DFT results

Task: estimate the PW91 result for hcp Ru [P63/mmc] (-2.4% biaxial strain in the (10-10) plane).
Answer: min. optical phonon freq. at Γ (imag. as negative) 202.7 cm^-1

Task: estimate the GFN1-xTB (tight binding) result for Al4PAs2Sb [Pmm2, no. 25] (-1% uniaxial strain along [001]).
Answer: average volume per atom 22.3 Å3/atom

Q: What does GFN1-xTB (tight binding) give for SiGe7 [Pmm2, no. 25]?
A: The average volume per atom is 24.0 Å3/atom.

Q: What does HSE06@PBE give for Cd3ZnS2Se2 [Pm, no. 6] (+2.4% biaxial strain in the (001) plane, other dimensions held)?
A: The computed direct gap Eg,dir is 1.651 eV.

Q: What does PBEsol give for K2NaCl3 [P-3m1, no. 164] (+1.5% biaxial strain in the (0001) plane, other dimensions held) (remark: without LO-TO splitting)?
A: The highest phonon wavenumber at q = 0 (without LO–TO splitting) is 194 cm^-1.

Task: estimate the PBEsol result for Cu2InAlO4 [P-3m1, no. 164].
Answer: lattice parameter along the a axis 3.062 Å, unit cell dimension c 11.52 Å, volumetric mass density 5.912 g/cm^3 and average distance from each atom to its closest neighbor 1.891 Å

Q: What does LDA give for Fe4Co3Pd [Im-3m, no. 229]?
A: The lattice parameter along the a axis is 5.645 Å, the volumetric mass density is 9.355 g/cm^3, the average distance from each atom to its closest neighbor is 2.444 Å, the shortest center-to-vertex distance in the Fe coordination polyhedron is 2.444 Å and the maximum distance from Fe to its first-shell neighbors is 2.444 Å.

In the lab, RuAs2 (Pnnm) at ambient pressure shows a band gap of 0.8 eV (powder, 300 K, optical reflectance).
Task: estimate the HSEsol result for marcasite-type ruthenium diarsenide [Pnnm, no. 58] (at 16 GPa).
Answer: computed electronic band gap 1.08 eV